Calculated properties

| Crystal | Space group | System | Theory | Remark | Result | measured |
|---|---|---|---|---|---|---|
| orthorhombic Ti1 W3 | Cmmm | - | GGA-PBE | - | density of states within about 0.2 eV of the Fermi level 0.762 states/eV per atom; mean Fermi velocity 4.751 10⁵ m/s | - |
| monoclinic N4 Ti2 V1 Zr1 | P2/m | +2% biaxial strain in the (010) plane, other dimensions held | GGA-PBEsol | - | density of states within about 0.2 eV of the Fermi level 0.448 states/eV per atom; spin polarisation near the Fermi level -1.43 %; largest spin moment on one atom 0.928 μB; energy relative to the unstrained cell 15.29 meV/atom; mean in-plane stress, positive in tension 12.35 GPa | - |
| PbTiTe3 | R3m | - | r2SCAN meta-GGA | - | density of states within about 0.2 eV of the Fermi level 0.488 states/eV per atom | - |
| cubic thorium hexaboride | Pm-3m | - | r2SCAN+SOC | - | density of states within about 0.2 eV of the Fermi level 0.207 states/eV per atom | - |
| hexagonal Nb1 S4 W1 | P-6m2 | +1% biaxial strain in the (0001) plane | GGA-PBEsol | - | density of states within about 0.2 eV of the Fermi level 0.430 states/eV per atom | - |
| IrCu | Cmmm | - | r2SCAN+rVV10 | - | density of states within about 0.2 eV of the Fermi level 1.030 states/eV per atom; mean Fermi velocity 3.945 10⁵ m/s | - |
| TaN | P63mc | - | GGA-PBE | - | density of states within about 0.2 eV of the Fermi level 0.207 states/eV per atom; mean Fermi velocity 2.958 10⁵ m/s | - |
| TiSe2 | P-3m1 | on the lattice of TiS2 | MS2 | - | density of states within about 0.2 eV of the Fermi level 0.277 states/eV per atom; mean Fermi velocity 5.042 10⁵ m/s | - |
| rock salt scandium(III) nitride | Fm-3m | - | rev-vdW-DF2 | - | density of states within about 0.2 eV of the Fermi level 0.023 states/eV per atom; shear modulus (Hill average) 164.4 GPa; Young's modulus (Hill average) 390.4 GPa; elastic constant C11 416.4 GPa; elastic constant C12 103.8 GPa; elastic constant C44 170.1 GPa | - |
| Sb | Im-3m | - | PBE+D3 | - | density of states within about 0.2 eV of the Fermi level 0.616 states/eV per atom; mean Fermi velocity 14.42 10⁵ m/s | - |
| tetragonal Hf1 N3 Nb1 Zr1 | I4mm | - | GGA-PBEsol | - | density of states within about 0.2 eV of the Fermi level 0.358 states/eV per atom | - |
| PtPdSi2 | Pmn21 | - | GGA-PBEsol | - | density of states within about 0.2 eV of the Fermi level 0.254 states/eV per atom | - |
| hexagonal Ag1 Au1 Co2 In2 | P-6m2 | - | GGA-PBEsol | not the ground state; doubtful | density of states within about 0.2 eV of the Fermi level 0.974 states/eV per atom | - |
| CuSbTe2 | R3m | - | r2SCAN+rVV10 | - | density of states within about 0.2 eV of the Fermi level 0.320 states/eV per atom; mean Fermi velocity 3.742 10⁵ m/s | - |
| Sn2Cd2Se3Te | Pmmm | - | GGA-PBE | - | density of states within about 0.2 eV of the Fermi level 0.186 states/eV per atom | - |
| rhombohedral Fe3 Pt1 | R-3m | - | GGA-PBE | - | density of states within about 0.2 eV of the Fermi level 0.784 states/eV per atom; mean Fermi velocity 3.486 10⁵ m/s; spin polarisation near the Fermi level -55.97 %; largest spin moment on one atom 2.817 μB | Fe3 Pt1 (ordered fcc, Pm-3m): ordered moment = 2.7 μB (for Fe) |
| hexagonal stannous sulfide | P63/mmc | - | r2SCAN meta-GGA | - | density of states within about 0.2 eV of the Fermi level 0.171 states/eV per atom; mean Fermi velocity 6.418 10⁵ m/s | - |
| trigonal C1 Mo2 N2 Nb1 | P3m1 | +4.5% shear strain between [0001] and [11-20] | GGA-PBE | - | density of states within about 0.2 eV of the Fermi level 0.322 states/eV per atom; energy relative to the unstrained cell 11.54 meV/atom; shear stress 7.848 GPa | - |
| orthorhombic C1 Cd2 Na2 Te1 | Pmm2 | - | MS2 | - | density of states within about 0.2 eV of the Fermi level 0.044 states/eV per atom | - |
| FeSi-type manganese silicide | - | +3% uniaxial strain along [110] | AM05 | - | density of states within about 0.2 eV of the Fermi level 0.751 states/eV per atom; spin polarisation near the Fermi level -36.08 %; largest spin moment on one atom 0.980 μB | unstrained MnSi (cubic B20, P213): ordered moment = 0.4 μB (for Mn, 0 K) |
| trigonal C2 Ge1 Hf2 Sn1 | P3m1 | - | GGA-PBE | - | density of states within about 0.2 eV of the Fermi level 0.312 states/eV per atom | - |
| CSi3 | P3m1 | - | AM05 | - | density of states within about 0.2 eV of the Fermi level 0.236 states/eV per atom; mean Fermi velocity 5.646 10⁵ m/s | - |
| tetragonal Cu1 H2 In1 O2 | P-4m2 | at 6 GPa | PBE+D3(BJ) | doubtful | density of states within about 0.2 eV of the Fermi level 0.088 states/eV per atom | - |
| hexagonal Mo1 Te4 Ti1 | P-6m2 | on the lattice of WMoTe4 | PW91 | - | density of states within about 0.2 eV of the Fermi level 0.383 states/eV per atom | - |